Simulation summary

ordered Sc₀.₇₅In₀.₂₅N (C2/m, no. 12) was studied in r2SCAN meta-GGA, where its compression modulus equals 205 GPa.
Within PET-OMAD-S+D3(BJ) (machine-learned potential), In₅BP₂As₄ (P1, no. 1) is found to have a compression modulus of 56 GPa.
Within PET-MAD-S 1.6 (machine-learned potential), CaSi₆N₈ (Imm2, no. 44) is found to have a compression modulus of 137 GPa.
Within DFT (PBE), ordered Mg₀.₅Zn₀.₅Se (Pmc2₁, no. 26) is found to have a compression modulus of 50 GPa.
Within rigid-ion Morse (force field), MgSiO₃ (R32, no. 155) is found to have a compression modulus of 215 GPa. Experiment gives MgSiO3 (perovskite, Pnma) a bulk modulus of 260 GPa (isothermal, approximate value).
ω-Zr (P6/mmm, no. 191) was studied in CHGNet 0.3.0 (machine-learned potential), where its compression modulus equals 96 GPa. In the lab, it shows a bulk modulus of 104 GPa (ultrasonic interferometry at 6.9-10.9 GPa).
Cs2ReCl6 (Fm-3m) was studied in SevenNet-l3i5 (machine-learned potential), where its compression modulus equals 9 GPa.
AuCu3-type YTl3 (Pm-3m) was studied in r2SCAN meta-GGA, where its compression modulus equals 54 GPa.
Within EAM (force field), CoPd3Fe2 (Amm2) is found to have a compression modulus of 167 GPa.
Within SevenNet-0 (machine-learned potential), ordered Ta₀.₅Nb₀.₅P (P-3m1, no. 164) is found to have a compression modulus of 167 GPa.
Mg2CdBiCl3 (P4/mmm) was studied in PET-OMAD-S (machine-learned potential), where its compression modulus equals 41 GPa.
cubic SrZrO3 (Pm-3m) was studied in MACE-MPA-0 (machine-learned potential), where its compression modulus equals 157 GPa. As measured, SrZrO3 (Pnma) has a bulk modulus of 157 GPa (powder, quoted from McKnight et al. and Knight and Bull).